Simulation summary

Task: estimate the B3LYP result for tetragonal CsInCl3 (cesium indium chloride) (space group No. 87) (lattice parameters and atomic positions from r2SCAN+rVV10).
Answer: computed smallest direct gap 3.09 eV
As measured, it has an optical gap of 2.9 eV (charge-ordered distorted double perovskite, 300 K, optical absorbance in diamond anvil cell).

Task: estimate the PBE0 result for monoclinic tungsten(IV) oxide.
Answer: magnetization M 0.00 Bohr magnetons per atom

Q: What does RPA give for C15 NbCo2 (space group Fd-3m) (on the r2SCAN structure) (remark: from ferromagnetic hcp Co)?
A: The formation energy per atom is -0.03 eV atom⁻¹.
Experimentally, it has a formation enthalpy of -13.7 kcal/mol (298 K).

Q: What does vdW-DF3-opt2 give for 3R-ZrCl2 (space group R3m)?
A: The volume per atom is 21.1 Å3/atom.
Experimentally, it has a volume of 21.33 Å³/atom (diffraction).